We ran DFT (PBEsol) on ZnCs2Cl4 [I4/mmm, no. 139] and found that its CBM effective mass is 0.53 mₑ.

We ran r2SCAN+D3(BJ) on AuAgBr2Cl2 [P-1, no. 2] (-3% biaxial strain in the (001) plane) and found that its energy relative to the unstrained structure is 3.280 meV per atom and its mean in-plane normal stress in the tension-positive convention is -0.724 GPa.

When AlInCd3S6 [R3m, no. 160] is calculated with HSE06+D3(BJ), the formation energy per atom is -0.8 eV per atom.

We ran DFT (PBEsol) on Al4CdP4Se [R3m, no. 160] and found that its hole effective mass mh* harmonically averaged over directions is 0.421 mₑ, its shear modulus (VRH average) is 37.26 GPa, its Hill Young's modulus EH is 96.60 GPa, its second-order elastic constant C11 is 135.3 GPa and its second-order elastic constant C12 is 51.82 GPa.

We ran optB88-vdW on Li2BeS2 [Ibam] and found that its CBM effective mass is 0.85 mₑ.

When Sn3S5Se [P31m, no. 157] (-0.75% biaxial strain in the (0001) plane) is calculated with r2SCAN+D3(BJ), the energy relative to the unstrained structure is 1.313 meV per atom and the mean in-plane normal stress in the tension-positive convention is -1.205 GPa.

We ran DFT (r2SCAN) on K4Na2PBi [P-6m2, no. 187] and found that its softest optical mode frequency at q = 0 (negative if unstable) is 48.04 cm^-1.

In experiments on unstrained BeTe (F-43m), the smallest direct gap is 4.1 eV (298 K). When BeTe [P42/mnm, no. 136] (+1% uniaxial strain along [110]) is calculated with HISS+SOC, the computed Eg (direct) is 2.902 eV.

When VZr3Hf2N6 [P-62m, no. 189] is calculated with SevenNet-l3i5 (machine-learned potential), the second-order elastic constant C44 is 97.62 GPa, the Poisson's ratio (Hill) is 0.279, the longitudinal sound velocity vl (polycrystalline) is 6.407 km s⁻¹, the transverse elastic wave velocity in the polycrystal is 3.549 km s⁻¹ and the elastic-constant Debye temperature TD is 520.5 K.

We ran DFT (PBEsol) on Zn2CuMg [I-4m2, no. 119] and found that its ⟨ρλ⟩ (orientational average) is 9.115 10⁻¹⁶ Ω m², its basal-plane ρλ is 9.646 10⁻¹⁶ Ω m², its ρλ product along [001] is 8.210 10⁻¹⁶ Ω m², its Poisson's ratio (Hill) is 0.391, its longitudinal sound velocity vl (polycrystalline) is 4.195 km s⁻¹ and its transverse elastic wave velocity in the polycrystal is 1.776 km s⁻¹.

We ran DFT (r2SCAN) on InYSbAsO8 [I-4m2, no. 119] and found that its hole effective mass mh* harmonically averaged over directions is 1.893 mₑ.

When NaFr2H3 [I4/mmm, no. 139] is calculated with DFT (r2SCAN), the density ρ is 4.699 g/cm3, the ⟨dNN⟩ is 2.598 Å, the unit-cell edge length a is 4.345 Å, the unit cell dimension c is 17.67 Å and the avg. NN distance at the Na site (6 neighbors) is 2.820 Å.

When BiSbSeTe2 [P2/m, no. 10] (-1.5% uniaxial strain along [010]) is calculated with DFT (LDA), the cell volume per atom is 30 Å3/atom.

We ran hybrid DFT (HSE06) on Al3GaSb2Bi2 [Fmm2, no. 42] (-3% uniaxial strain along [010], other dimensions held) and found that its ⟨dNN⟩ is 2.664 Å, its d_min(Al–first shell) is 2.648 Å and its maximum first-shell Al–neighbour separation r_max is 2.716 Å.

We ran hybrid DFT (HSE06) on Cu6SnWSe4S4 [Imm2] and found that its computed Eg (direct) is 1.396 eV.

We ran DFT (r2SCAN) on Nb4Ti2CN5 [P3m1, no. 156] and found that its magnetization M is 0.1 μ_B/atom.

We ran hybrid DFT (HSE06) on Ga5ZnMg2 [Cmmm, no. 65] and found that its cell volume per atom is 18 Å3/atom.

We ran DFT (PBEsol) on Mo3NbTaTi [Cmm2, no. 35] and found that its ρ(300 K) is 13 uOhm cm.

When fluorite-type PtSn2 [Fm-3m] is calculated with hybrid DFT (HSE06) (remark: without LO-TO splitting), the highest-frequency Γ mode without LO–TO splitting is 146 cm^-1.

In experiments on unstrained TiSr2O4 (I4/mmm), the volume is 13.58 Å³/atom (diffraction). We ran DFT (PBEsol) on Ruddlesden-Popper TiSr2O4 (+1% biaxial strain in the (110) plane) and found that its cell volume per atom is 14 Å3/atom.

We ran EAM (force field) on AuPt [Pmma, no. 51] (remark: without LO-TO splitting) and found that its highest-frequency Γ mode without LO–TO splitting is 139 cm^-1.

When ZnN6 [P21/c, no. 14] is calculated with CHGNet 0.3.0+D3(BJ) (machine-learned potential), the softest optical mode frequency at q = 0 (negative if unstable) is 23.87 cm^-1.

We ran SevenNet-0 (machine-learned potential) on AuPt5 [P4/mmm, no. 123] (-2.4% biaxial strain in the (001) plane) and found that its energy relative to the unstrained structure is 8.278 meV per atom and its mean in-plane normal stress in the tension-positive convention is -3.708 GPa.

In experiments on unstrained ThNF (R-3m), the band gap is 3.0 eV (approximate experimental value). When ThNF [R-3m, no. 166] (+1.5% biaxial strain in the (0001) plane) is calculated with DD-RSH-CAM, the computed Eg (direct) is 4.261 eV.